tetragonal Li<sub>2</sub>CN<sub>2</sub> (I4/mmm) was studied in HSE06 hybrid DFT, where its computed smallest direct gap equals 4.925 eV.
rhombohedral AlBN<sub>2</sub> (R3m) was studied in PET-OMAD-S (machine-learned potential), where its volume equals 8.2 Å³ per atom.
Within GGA-PBE, tetragonal HfTi<sub>3</sub>N<sub>4</sub> (P4/mmm) is found to have a density of states within about 0.2 eV of the Fermi level of 0.430 states/eV per atom.
Within PET-OMAD-S (machine-learned potential), w-BN (at 4 gigapascals) is found to have a bulk modulus of 385 GPa. As measured, BN (wurtzite, P63mc) at ambient pressure has a bulk modulus of 400 GPa (300 K).
Within HSE06@PBE, tetragonal SrZnPF (P4/nmm) is found to have a computed smallest direct gap of 1.661 eV.
Within PET-OMat-S (machine-learned potential), alpha-Mg is found to have a volume of 22.7 Å³ per atom. When Mg (P63/mmc) is measured, the volume is 23.79 Å³/atom (diffraction).
cubic ZnS was studied in GGA-PBE, where its volume equals 20.2 Å³ per atom. Experimentally, it has a volume of 19.84 Å³/atom (diffraction).
cubic VZn<sub>3</sub> (Pm-3m) was studied in r2SCAN meta-GGA, where its density of states within about 0.2 eV of the Fermi level equals 0.459 states/eV per atom and its mean Fermi velocity equals 3.887 10⁵ m/s.